Calculated properties

Calculations on alpha-InCl (space group P213) with MS2 yield a computed min. direct gap of 2.23 eV.
Calculations on kagome Fe3Sn2 (space group R-3m) with vdW-DF2 yield a longitudinal acoustic velocity (v_L) of 4.12 km s⁻¹, a v_T of 2.32 km s⁻¹ and a Debye temperature of 294 K.
With r2SCAN, at 300 K with vibrations, we obtain for calcite-type magnesium carbonate a volume per atom of 9.4 A^3/atom. Measurements on it find a volume of 9.30 Å³/atom (diffraction).
Calculations on anglesite (lead sulphate) (space group Pnma) with GGA-PBE yield an a-axis lattice constant of 8.583 Å, a unit-cell edge length b of 5.535 Å and a unit-cell parameter c of 7.143 Å. As measured, PbSO4 (Pnma) has a = 8.48 Å (synchrotron powder XRD, on the paper's own axes).
With rVV10, we obtain for K2CaC2O6 (space group R-3m) a bulk modulus of 56 GPa. As measured, K2CaC2O6 (R-3m) has a bulk modulus of 48.8 GPa (single crystal, 298 K, single-crystal synchrotron XRD in helium to 6 GPa).
With r²SCAN, we obtain for titanium(III) oxide chloride (space group Pmmn) a volume per atom of 17.6 A^3/atom. In the lab, it shows a volume of 17.14 Å³/atom (diffraction).
With MS2, we obtain for PrAlO3 (space group R-3c) an E_f of -3.38 eV per atom.
Calculations on NaLiHSiB3O8 (space group P21/c) with r2SCANh yield an elastic stiffness coefficient c33 of 133 GPa, an elastic stiffness coefficient c44 of 34.2 GPa and an elastic stiffness coefficient c66 of 30.3 GPa.
With HSE, we obtain for magnesium aluminum oxide spinel a volume per atom of 9.4 A^3/atom. As measured, it has a volume of 9.45 Å³/atom (diffraction).
Calculations on Cr5Ge3 (space group I4/mcm) with MS2 yield an a-axis lattice constant of 9.377 Å and a unit-cell parameter c of 4.752 Å. In the lab, it shows a = 9.41, c = 4.78 Å (tetragonal).
With r2SCAN0, we obtain for rhombohedral lanthanum aluminum oxide (space group R-3c) a bulk modulus of 212 GPa. Experimentally, it has a bulk modulus of 177 GPa (rhombohedral perovskite, XRD).
Calculations on cubic barium tin oxide (space group Pm-3m) (structure relaxed at the r²SCAN level) with HSE yield a computed bandgap energy of 2.51 eV. In experiments on it, the band gap is 3.1 eV (perovskite).
With r2SCAN+D4, we obtain for hexavanadium tridecaoxide (space group C2/m) an aggregate shear modulus of 75.2 GPa, a Young's modulus of a randomly oriented polycrystal of 199 GPa, a Poisson's ratio (polycrystalline average) of 0.324, an elastic stiffness coefficient c11 of 328 GPa, an elastic stiffness coefficient c12 of 163 GPa and an elastic stiffness coefficient c13 of 104 GPa.
With GGA-PBEsol, we obtain for θ-copper dialuminide an elastic stiffness coefficient c33 of 193 GPa, an elastic stiffness coefficient c44 of 30.2 GPa and an elastic stiffness coefficient c66 of 48.7 GPa.
Calculations on alunite (KAl3S2O14H6) with HSE06+D3 yield a computed bandgap energy of 7.96 eV.
Calculations on Mg2Si (space group Fm-3m) with GGA-PBE yield a bulk modulus of 54 GPa. In experiments on it, the bulk modulus is 55 GPa.